Compound & Space group & System & experiment & Theory & Remark & net magnetization [Bohr magnetons per atom] \\
\hline
MnYTeO$_{6}$ & C2/c, No. 15 & - & - & DFT-r2SCAN & - & 0.44 \\
MnCoS2 & R-3m & -2% uniaxial strain along [0001] & - & DFT-PBEsol & - & 1.11 \\
Mn2NCl & P3m1 & on the lattice of Co2NCl & - & DFT-PBE & - & 0.71 \\
VTi$_{2}$HfO$_{8}$ & Imm2, No. 44 & - & - & DFT-r2SCAN & - & 0.08 \\
RuZrSr$_{2}$O$_{6}$ & I4/m, No. 87 & at 1.5 GPa & - & DFT-r2SCAN & - & 0.20 \\
Fe7Ni & C2/m & +1.6% uniaxial strain along [100] & - & LDA (VWN) & - & 2.18 \\
CrRb$_{2}$O$_{3}$ & Cmce, No. 64 & - & - & PBE+U & - & 0.00 \\
BiFeO3 & C2/m & - & BiFeO3 (perovskite): saturation moment per atom 0.01 μB (in a saturating field, 5 K, weak ferromagnetism of canted antiferromagnet, epitaxial film, SQUID magnetometry) & DFT-PBEsol & not the ground state & 0.65 \\
CoAgK$_{2}$F$_{6}$ & Fm-3m, No. 225 & - & - & DFT (LDA) & - & 0.31 \\
Ba2Co3P4 & Ibam & - & - & DFT-PBE & - & 0.00 \\
CoFeGeSi & P2$_{1}$, No. 4 & under biaxial strain of +0.5% in the (001) plane & - & DFT-PBE & - & 0.26 \\
RuZrBa$_{2}$O$_{6}$ & I4/mmm, No. 139 & in the Sr$_{2}$ZrRuO$_{6}$ lattice & - & optB88-vdW & - & 0.20 \\
bcc Fe & Im-3m & at 8 GPa & Fe (Im-3m) at ambient pressure: saturation moment per atom 2.2 μB (bulk) & RPBE & - & 2.21 \\
lithium copper vanadate (LiCuVO$_{4}$) & Imma, No. 74 & -4.5% biaxial strain in (010), no Poisson relaxation & unstrained LiCuVO4 (Imma): saturation moment per atom 0.1643 μB (single crystal, in a saturating field, along c, 1.3 K, pulsed-field magnetisation) & DFT-PBEsol & - & 0.14 \\
Bi$_{2}$Mg$_{2}$Eu & P-3m1, No. 164 & under biaxial strain of +1.6% in the (0001) plane & unstrained Bi2Mg2Eu (trigonal CaAl2Si2-type, P-3m1): saturation moment per atom 1.36 μB (single crystal, 2 K, SQUID magnetometry) & DFT-r2SCAN & - & 1.40 \\
NiAs-type manganese bismuth & - & - & saturation moment per atom 1.92 μB (NiAs type, low-temperature phase) & DFT-r2SCAN & - & 1.98 \\
Co$_{5}$C$_{8}$ & F-43m, No. 216 & - & - & DFT (LDA) & - & 0.00 \\
VHfO$_{4}$ & P2$_{1}$/c, No. 14 & +1.6% [010] uniaxial strain, lateral dimensions fixed & - & DFT-PBEsol & - & 0.17 \\
CoNiZnSn & P4mm & +2.4% biaxial strain in the (001) plane & - & SCAN & - & 0.33 \\
TaCr$_{3}$CsO$_{9}$ & Pmn2$_{1}$, No. 31 & - & - & PBE+U & - & 0.43 \\
FeMnC$_{2}$O$_{6}$ & R-3, No. 148 & - & - & DFT-PBE & - & 0.90 \\
Ir2CoPtAl4 & Cmmm & - & - & DFT-PBEsol & - & 0.11 \\
PtPd$_{4}$Fe$_{5}$ & P4/mmm, No. 123 & in the Fe$_{5}$Co$_{4}$Pt lattice & - & optB88-vdW & - & 1.60 \\
Co$_{2}$SO$_{4}$F$_{2}$ & C2/c, No. 15 & - & - & PBE+U & - & 0.00 \\